Simulation summary

- MgAl2GeN4 [I-42m, #121]: GGA-PBEsol computed minimum direct energy gap 3.299 eV
- MnSeF [P3m1, #156], shear strain of +0.75% between the [11-20] and [1-100] directions: r2SCAN+rVV10 net magnetization 1.33 μB per atom
- Hf2RhAu3 [P4mm], +1% uniaxial strain along [110], other dimensions held: HSE computed energy band gap 0.00 eV
- Ag2GaBS4 [I-4, #82]: PET-OMat-S (machine-learned potential) (remark: without LO-TO splitting) maximum zone-center phonon frequency (no LO-TO splitting) 590 cm⁻¹
- TiV3In2C2 [P3m1, #156]: GGA-PBEsol frequency of the lowest Γ-point optical mode (negative values denote imaginary frequencies) 68.61 cm⁻¹, e-ph resistivity at room temperature (I ∥ ab) 32.30 μΩ·cm, phonon resistivity ρph parallel to c at room temperature 49.76 μΩ·cm, electron-phonon coupling strength λ 0.201, electronic mean free path at room temperature 7.562 nm
- WMoIrCo [Pmmm, #47], +1.2% isotropic strain within the (001) plane: HISS computed energy band gap 0.00 eV
- Hf2MnRh [P4/mmm, #123]: MGGAC DOS within ~0.2 eV of EF 0.252 states/eV per atom, average Fermi velocity 4.188 10⁵ m/s
- RhBiSe [P213, #198]: GW (G0W0@r2SCAN) computed energy band gap 0.86 eV
- stannite Cu2HgSnTe4: r²SCAN E_f -0.19 eV/atom
- RbScTe2 [R-3m, #166], -1% [1-100] uniaxial strain: r²SCAN E_strained − E_unstrained 0.506 meV per atom, uniaxial tensile stress (negative in compression) -0.473 GPa
- YPb2BiO6 [C2/m, #12], constrained to the YPb2SbO6 lattice: GGA-PBEsol ⟨ε∞⟩ 6.350, static refractive index n(0) averaged over directions 2.520
- CuAuCdGeTe4 [I-4, #82]: GGA-PBEsol GH 18.03 GPa, E_Hill 48.58 GPa, elastic modulus C11 69.16 GPa, elastic modulus C12 46.25 GPa, elastic modulus C13 45.30 GPa, elastic modulus C33 64.45 GPa
- Zn2Cd2Se3Te [Pm, #6]: GGA-PBEsol E_f -0.51 eV/atom
- HfV2SiC4 [P3m1, #156]: HSE12 computed energy band gap 0.00 eV
- MgZn2Se3 [Cm, #8]: r²SCAN E_f -1.04 eV/atom
- MgPbS2 [P63mc, #186]: r2SCAN+rVV10 (remark: without LO-TO splitting) maximum zone-center phonon frequency (no LO-TO splitting) 401 cm⁻¹
- Cr2FeAl [Pmmm, #47], -1.2% isotropic strain within the (001) plane: SCAN+rVV10 (remark: doubtful) net magnetization 0.19 μB per atom
- TiRuNiAl [F-43m, #216]: PET-OMAD-S (machine-learned potential) compression modulus 189 GPa
- BaMg3O4 [Cmmm]: HSE computed energy band gap 3.68 eV
- SrPd4O8 [R-3m]: HSE E_f -0.61 eV/atom
- Ag2CdSiTe4 [I-42m]: r²SCAN average volume per atom 31.6 Å^3/atom
- PbSiGe6 [I-4, #82]: GGA-PBEsol frequency of the lowest Γ-point optical mode (negative values denote imaginary frequencies) 54.69 cm⁻¹
- CsRbHfBr6 [I-4, #82]: GGA-PBEsol GH 6.32 GPa, E_Hill 16.08 GPa, highest Gamma-point phonon wavenumber of the calculated cell 199.5 cm⁻¹, mixing energy relative to Rb2HfBr6 and Cs2HfBr6 in the I4/m structure 1.069 meV per atom, ν (Hill average) 0.271, longitudinal wave speed cL in a polycrystal 2.057 km/s
- YAlF6 [Fm-3m, #225]: mBEEF computed energy band gap 7.92 eV
- HgZn3SeTe3 [R3m], on the lattice of HgZn3STe3: GW (G0W0@HSE06) computed minimum direct energy gap 1.005 eV
- LiNaAlGaS4 [I-4, #82]: r²SCAN E_f -1.30 eV/atom
- LaTaSe4 [Cmc21]: GGA-PBEsol average volume per atom 25.1 Å^3/atom
- MgCdS2 [P3m1, #156], -2% [1-100] uniaxial strain: BEEF-vdW E_strained − E_unstrained 1.668 meV per atom, uniaxial tensile stress (negative in compression) -0.988 GPa
- CrAl5 [P6322], on the lattice of MoAl5: HSE computed energy band gap 0.00 eV
- In2Ga3N5 [I-4m2], at 2 GPa: GGA-PBEsol frequency of the lowest Γ-point optical mode (negative values denote imaginary frequencies) 84.17 cm⁻¹
- cassiterite (tin dioxide): PBEsol on HSE06 bands with spin–orbit coupling isotropically averaged electron mobility μe at room temperature 378.2 cm² V⁻¹ s⁻¹, basal-plane electron mobility at room temperature 324.6 cm² V⁻¹ s⁻¹, electron mobility parallel to c at room temperature 485.3 cm² V⁻¹ s⁻¹, electron mobility along the stress direction at room temperature 485.3 cm² V⁻¹ s⁻¹, electron mobility μe at room temperature averaged over directions normal to the stress axis 324.6 cm² V⁻¹ s⁻¹; vs lab value: electron mobility = 240 cm²/(V s) (approximate), electron mobility = 240 cm²/(V s) (single crystal, 295 K, Hall mobility, Hall effect), electron mobility = 240 cm²/(V s) (rutile, highest reported, undoped)
- NaLaLi2Cl6 [R3, #146]: HSE average volume per atom 24.5 Å^3/atom